Computed values

HfSnO<sub>4</sub> [Cmmm], under an applied pressure of 5 GPa
functional: PET-MAD-S 1.6+D3(BJ) (machine-learned potential)
lowest zone-center optical phonon frequency (negative if imaginary): 97.23 cm-1
mean phonon thermal conductivity κ<sub>ph</sub> at a temperature of 300 K: 33.49 W/m·K
orientation-averaged phonon thermal conductivity at 300 K for isotopically pure material: 34.15 W/m·K

Al<sub>2</sub>CS [I-42d]
functional: r2SCAN
lowest zone-center optical phonon frequency (negative if imaginary): 201.5 cm-1
direction-averaged optical dielectric constant: 6.021
polarization-averaged long-wavelength refractive index: 2.454
birefringence (n<sub>e</sub> − n<sub>o</sub>): -0.064

Cs5AuO2Se [P4/mmm], on the lattice of Cs5AuO2Te
functional: LDA
lowest zone-center optical phonon frequency (negative if imaginary): 21.21 cm-1

Li<sub>3</sub>UO<sub>4</sub> [I4/mmm], under uniaxial strain of +2% in the [100] direction
functional: r2SCAN
remark: doubtful
lowest zone-center optical phonon frequency (negative if imaginary): 131.1 cm-1

MnCoNiAl [F-43m]
functional: HISS
lowest zone-center optical phonon frequency (negative if imaginary): 223.3 cm-1

magnesium aluminum oxide [Cmcm]
functional: r2SCAN
lowest zone-center optical phonon frequency (negative if imaginary): 117.4 cm-1
direction-averaged optical dielectric constant: 3.088
polarization-averaged long-wavelength refractive index: 1.757
lab value: MgAl2O4 (Fd-3m): electronic permittivity = 2.77 (300 K, infrared reflectance); MgAl2O4 (spinel, Fd-3m): refractive index = 1.71 (at 589 nm, natural gem)

LaYAuPd [F-43m]
functional: PET-OMat-S (machine-learned potential)
lowest zone-center optical phonon frequency (negative if imaginary): 23.53 cm-1

In<sub>3</sub>Al<sub>2</sub>N<sub>2</sub>P<sub>3</sub> [R3m], under uniaxial strain of -1.2% in the [1-100] direction
functional: PBEsol
lowest zone-center optical phonon frequency (negative if imaginary): 39.27 cm-1

L12 Pd<sub>3</sub>Sn, +3% (110) biaxial strain
functional: vdW-DF3-opt1
lowest zone-center optical phonon frequency (negative if imaginary): 92.46 cm-1

Rb<sub>4</sub>ClBr<sub>3</sub> [Pm-3m]
functional: vdW-DF2
lowest zone-center optical phonon frequency (negative if imaginary): 34.39 cm-1

wurtzite BeTe [P63mc], at 2 GPa
functional: GFN1-xTB (tight binding)
lowest zone-center optical phonon frequency (negative if imaginary): 86.68 cm-1

CsRbCd<sub>2</sub>Bi<sub>2</sub> [P4mm], in the CsRbMg<sub>2</sub>Bi<sub>2</sub> lattice
functional: MACE-MPA-0 (machine-learned potential)
lowest zone-center optical phonon frequency (negative if imaginary): 33.57 cm-1

Mo<sub>2</sub>RhPt [P4/mmm]
functional: PET-OMAD-S (machine-learned potential)
lowest zone-center optical phonon frequency (negative if imaginary): 117.9 cm-1

Ga<sub>3</sub>AlP<sub>2</sub>Sb<sub>2</sub> [P3m1], uniaxially strained by +2% along [11-20], zero transverse strain
functional: r2SCAN
lowest zone-center optical phonon frequency (negative if imaginary): 43.39 cm-1

Pd<sub>2</sub>AuCu<sub>3</sub> [P4/mmm]
functional: LDA
lowest zone-center optical phonon frequency (negative if imaginary): 97.47 cm-1

HfV3 [Fm-3m]
functional: PET-MAD-S 1.6 (machine-learned potential)
lowest zone-center optical phonon frequency (negative if imaginary): 158.7 cm-1